Q: What does r²SCAN+rVV10 give for Sc4SeS4 [#12]?
A: The formation energy is -2.1 eV per atom.

Task: estimate the HSE06+D3 result for Tl2SnCl6 [Fm-3m].
Answer: formation energy -1.3 eV per atom

Task: estimate the r2SCAN result for ZnBeO2 [#122].
Answer: formation energy -2.3 eV per atom

Q: What does r2SCAN give for Sn2Te5 [#12]?
A: The formation energy is -0.1 eV per atom.

Task: estimate the r2SCAN result for Li4Pd3 [#139].
Answer: formation energy -0.4 eV per atom

Task: estimate the r2SCAN result for Mg6GaGe2 [#71].
Answer: formation energy -0.3 eV per atom

Task: estimate the r²SCAN+rVV10 result for InSb2Se [#2].
Answer: formation energy -0.3 eV per atom

Q: What does r²SCAN+rVV10 give for Er2CuAl [#123]?
A: The formation energy is -0.4 eV per atom.

Task: estimate the r2SCAN result for BaLaAuS3 [#63].
Answer: formation energy -1.9 eV per atom

Q: What does PBEsol give for SrAuIn [#62]?
A: The formation energy is -0.7 eV per atom.

Q: What does PBEsol give for UOs2Si2 [I4/mmm]?
A: The formation energy is -0.5 eV per atom.

Q: What does LDA give for Hf2Zr2O [#123]?
A: The formation energy is -1.3 eV per atom.

Experiment gives ZrAl2 (P63/mmc) a formation enthalpy of -168.9 kJ/mol (C14 Laves, MgZn2 type (hP12), 298 K, solution calorimetry in liquid Al).
Task: estimate the r2SCAN result for C14 ZrAl2 [#194].
Answer: formation energy -0.6 eV per atom

Q: What does r²SCAN+rVV10 give for Hg8Cd7CrTe8S8 [#1]?
A: The formation energy is -0.4 eV per atom.

Task: estimate the r2SCAN result for BaAgO2 [#123].
Answer: formation energy -1.6 eV per atom

Task: estimate the r2SCAN result for Al12Pb [#139].
Answer: formation energy 0.1 eV per atom